First-principles data

PdPtS2Se2 (#2), neutral Pt on the Se site (next to 2 Pd and 1 Se), 24-atom host supercell | HSE06@PBE | computed widest gap near the Fermi level 0.941 eV | computed gap between filled and empty levels 0.941 eV
AlCu2GaO4 (#12), neutral vacancy on the Cu sublattice, 32-atom simulation cell, +2.4% equibiaxial strain parallel to (10-10) | HSE03 | computed widest gap near the Fermi level 1.805 eV | computed gap between filled and empty levels 0.000 eV | net spin moment of the cell 1 μB | largest spin moment on one atom 0.319 μB [observed: undoped CuAl0.5Ga0.5O2 (alloy, R-3m): band gap = 2.84 eV (optical absorption)]
Cd3SSe2 (#8), neutral vacancy on the Cd sublattice (site 5 of 6), 24-atom host supercell | GGA-PBEsol (remark: doubtful: the moment doesn't fit the electron count, so bands are partly filled on this k-mesh) | computed widest gap near the Fermi level 0.721 eV | computed gap between filled and empty levels 0.000 eV
ordered Ge0.5Si2.5N4 (#6), neutral Ge interstitial, 28-atom host supercell | HSE06@PBE | computed widest gap near the Fermi level 3.306 eV | computed gap between filled and empty levels 0.490 eV
AlCdInO4 (#160), Ga replacing Cd, 1 in every 4 substituted | LAK | computed widest gap near the Fermi level 1.798 eV | computed gap between filled and empty levels 0.000 eV
scheelite-type lead(II) tungstate, N replacing O, 1 in every 16 substituted | r2SCAN+rVV10 | computed widest gap near the Fermi level 2.645 eV | computed gap between filled and empty levels 0.000 eV [observed: undoped PbWO4 (scheelite, I41/a): band gap = 3.9 eV]
Ge2N8SiSn3 (#6), neutral Sn interstitial, 28-atom host supercell | HSE06@PBE | computed widest gap near the Fermi level 1.481 eV | computed gap between filled and empty levels 0.452 eV
BiSb3Se4Te2, 2D slab | HSE | computed widest gap near the Fermi level 1.289 eV | computed gap between filled and empty levels 1.289 eV
delafossite CuInO2 (R-3m) | GGA-PBE | computed widest gap near the Fermi level 0.248 eV | computed gap between filled and empty levels 0.248 eV
indium digermanate (#227) | PBE+D3(BJ) | computed widest gap near the Fermi level 1.295 eV | computed gap between filled and empty levels 1.295 eV [observed: In2Ge2O7 (C2/m): band gap = 4.43 eV]
Al2Ga3N6Sc (#8), neutral vacancy on the N sublattice (site 1 of 6), 36-atom host supercell | r2SCAN+rVV10 (remark: doubtful: the moment doesn't fit the electron count, so bands are partly filled on this k-mesh) | computed widest gap near the Fermi level 1.945 eV | computed gap between filled and empty levels 0.000 eV
tungstenite (tungsten disulphide) (#194), Cr replacing W, 12.5% Cr-doped | PBE0 (remark: doubtful) | computed widest gap near the Fermi level 1.909 eV | computed gap between filled and empty levels 1.909 eV [observed: undoped WS2 (2H, P63/mmc): band gap = 1.35 eV]
ordered Si0.25Ge0.75O2 (#5) | mBJ | computed widest gap near the Fermi level 6.511 eV | computed gap between filled and empty levels 6.511 eV
ScGe2SbTe5 (P3m1), Tl substituting for Ge (site 1 of 2), 12.5% Tl | rev-vdW-DF2 | computed widest gap near the Fermi level 0.388 eV | computed gap between filled and empty levels 0.000 eV
ilmenite LN, neutral Nb on the Li site, 40-atom host supercell | GGA-PBE | computed widest gap near the Fermi level 2.768 eV | computed gap between filled and empty levels 0.048 eV [observed: undoped LiNbO3 (phase not stated): band gap = 4.19 eV (6 K, indirect, optical absorption)]
LiNaO (#194), neutral O interstitial, 24-atom host supercell | HSE06@PBE | computed widest gap near the Fermi level 4.954 eV | computed gap between filled and empty levels 4.954 eV